DFT results

Formula	Symmetry	Case	Theory	Remark	Calculated smallest direct gap [eV]	experimental value
InAlPSb(11-20)	R3m	4.2 Å slab	DFT-HSE06	-	2.315	-
MgZnSe2	Pmc21	(010) surface, 7.1 Å film	HSEsol	-	3.265	-
CaC4O4(110)	I41/amd	7.3 Å slab	DFT-HSE06	-	5.036	-
Ge2Bi2Se5	P-3m1	sheet, 1 layer	evGW0@r²SCAN	-	1.077	-
cobalt rhodium arsenide (CoRhAs2)	P21/m	(010) facet, 3.5 Å slab	HSEsol	doubtful	0.276	-
CaAg2GeS4(100)	I222	6.8 Å slab	rev-vdW-DF2	-	1.317	-
In5Cl3I2	C2/m	(100) surface, 6.3 Å film	DFT-PBEsol	-	1.688	-
Ba2Ag2S2Se	C2/m	(001) surface, 11.9 Å film	DFT-PBEsol	-	1.253	-
ordered CdS0.2Se0.8(100)	I-4	19.1 Å slab	DFT-HSE06	-	1.297	-
K4NaAt5	R-3m	(11-20) surface, 5.0 Å film	HSEsol	-	3.950	-
HgAsP(11-20)	P3m1	5.2 Å slab	DFT-r2SCAN	-	1.073	-
cesium beryllium fluoride (CsBeF3)	P212121	-	HISS+SOC	-	10.02	-
Mo4Se7S	R3m	sheet, 2 layers	HSEsol	-	1.908	-
palladium nickel selenide (Pd3NiSe8)	C2/m	nanosheet, 1-layer	HSE06+D3(BJ)	-	1.487	-
Lu2ZrO5	Cmcm	(001) surface, 5.4 Å film	HISS+SOC	-	4.915	-
GeSe	R-3m	-	TPSS	doubtful: the gap is so narrow that the bands may be crossed or inverted	0.216	GeSe (Pnma): smallest direct gap 1.15 eV (single crystal, room-temperature absorption)